Pb4SnSeTe4 (R3m), (11-20) surface, 4.5 Å film by DFT-PBEsol → calculated E_g^dir 1.046 eV
SnSi3 (P-3m1, trigonal), (10-10)-oriented surface, d_slab = 14.0 Å, hydrogen termination by revTPSS → calculated E_g^dir 0.244 eV
4H-SiC (P63mc), (10-10) surface, 5.4 Å film, hydrogen-capped by HSE06@PBE → calculated E_g^dir 4.210 eV [measured: bulk SiC (cubic, F-43m): smallest direct gap 6.0 eV (300 K)]
PbSnO2 (Pmm2) by r2SCAN+rVV10 → calculated E_g^dir 2.062 eV
K4PtNiH4 (P4/mmm) by WC (remark: doubtful: the gap is so narrow that the bands may be crossed or inverted) → calculated E_g^dir 0.089 eV
ScGa2InN4 (P3m1, trigonal) by DFT-HSE06 → calculated E_g^dir 2.267 eV
WMoSe4 (Pmma), sheet, 2 layers by r2SCAN+rVV10 → calculated E_g^dir 1.516 eV [measured: bulk WMoSe4 (alloy, P63/mmc): smallest direct gap 1.56 eV (optical absorption at room temperature)]
Al6As4SbP (Cm, monoclinic) by PBEsol+D3(BJ) → calculated E_g^dir 1.347 eV